Relaxed structures from a DFT study of BP (F-43m) with Sn on 1.56% of the B sites (6.7×10²⁰ cm⁻³); periodic array of neutral dopants, at the undoped r2SCAN lattice

They can include metastable forms, forms that only their symmetry keeps from distorting, and reference structures, such as a clean host or a free molecule. Many lattices were held, and may come from another functional.

A doped cell (63 B, 64 P and 1 Sn atoms), relaxed in r2SCAN on the undoped crystal's lattice:
128
Lattice="0 9.0723 9.0723 9.0723 0 9.0723 9.0723 9.0723 0" pbc="T T T"
Sn 0 0 0
P 3.432 3.432 1.133
P 5.64 5.64 1.133
P 1.34 1.34 1.34
P 7.732 7.732 1.34
P 3.432 1.133 3.432
P 1.133 3.432 3.432
P 5.671 3.401 3.401
P 7.94 5.64 3.432
P 3.401 5.671 3.401
P 5.64 7.94 3.432
P 10.206 7.939 3.414
P 7.939 10.206 3.414
B 4.536 4.536 4.536
B 6.804 6.804 4.542
B 11.343 6.802 4.539
B 9.072 9.072 4.545
B 6.802 11.343 4.539
B 11.341 11.341 4.542
P 5.64 1.133 5.64
P 7.94 3.432 5.64
P 1.133 5.64 5.64
P 3.432 7.94 5.64
P 3.401 3.401 5.671
P 5.671 5.671 5.671
P 10.206 5.672 5.672
P 7.937 7.937 5.675
P 12.473 7.939 5.672
P 5.672 10.206 5.672
P 10.207 10.207 5.675
P 7.939 12.473 5.672
B 6.804 4.542 6.804
B 11.343 4.539 6.802
B 4.542 6.804 6.804
B 9.073 6.806 6.806
B 13.605 6.802 6.802
B 6.806 9.073 6.806
B 11.339 9.071 6.806
B 4.539 11.343 6.802
B 9.071 11.339 6.806
B 13.602 11.341 6.804
B 6.802 13.605 6.802
B 11.341 13.602 6.804
P 7.732 1.34 7.732
P 1.34 7.732 7.732
P 5.64 3.432 7.94
P 10.206 3.414 7.939
P 3.432 5.64 7.94
P 7.937 5.675 7.937
P 12.473 5.672 7.939
P 5.675 7.937 7.937
P 10.206 7.939 7.939
P 14.731 7.939 7.939
P 3.414 10.206 7.939
P 7.939 10.206 7.939
P 12.47 10.207 7.937
P 5.672 12.473 7.939
P 10.207 12.47 7.937
P 7.939 14.731 7.939
B 9.072 4.545 9.072
B 6.806 6.806 9.073
B 11.339 6.806 9.071
B 4.545 9.072 9.072
B 9.072 9.072 9.072
B 13.6 9.072 9.072
B 6.806 11.339 9.071
B 11.339 11.339 9.073
B 15.821 11.396 9.075
B 9.072 13.6 9.072
B 13.609 13.609 9.077
B 11.396 15.821 9.075
P 7.939 3.414 10.206
P 5.672 5.672 10.206
P 10.207 5.675 10.207
P 3.414 7.939 10.206
P 7.939 7.939 10.206
P 12.47 7.937 10.207
P 5.675 10.207 10.207
P 10.206 10.206 10.206
P 14.731 10.206 10.206
P 7.937 12.47 10.207
P 12.473 12.473 10.206
P 10.206 14.731 10.206
B 6.802 4.539 11.343
B 11.341 4.542 11.341
B 4.539 6.802 11.343
B 9.071 6.806 11.339
B 13.602 6.804 11.341
B 6.806 9.071 11.339
B 11.339 9.073 11.339
B 4.542 11.341 11.341
B 9.073 11.339 11.339
B 13.605 11.343 11.343
B 6.804 13.602 11.341
B 11.343 13.605 11.343
B 15.821 9.075 11.396
B 18.143 11.396 11.396
B 9.075 15.821 11.396
B 11.396 18.143 11.396
P 7.939 5.672 12.473
P 5.672 7.939 12.473
P 10.207 7.937 12.47
P 7.937 10.207 12.47
P 12.473 10.206 12.473
P 10.206 12.473 12.473
P 14.743 12.474 12.474
P 12.474 14.743 12.474
B 6.802 6.802 13.605
B 11.341 6.804 13.602
B 9.072 9.072 13.6
B 13.609 9.077 13.609
B 6.804 11.341 13.602
B 11.343 11.343 13.605
B 9.077 13.609 13.609
B 13.609 13.609 13.609
B 18.14 13.609 13.609
B 13.609 18.14 13.609
P 7.939 7.939 14.731
P 10.206 10.206 14.731
P 12.474 12.474 14.743
P 14.743 14.743 14.743
B 11.396 9.075 15.821
B 9.075 11.396 15.821
B 18.143 15.821 15.821
B 15.821 18.143 15.821
B 11.396 11.396 18.143
B 13.609 13.609 18.14
B 15.821 15.821 18.143
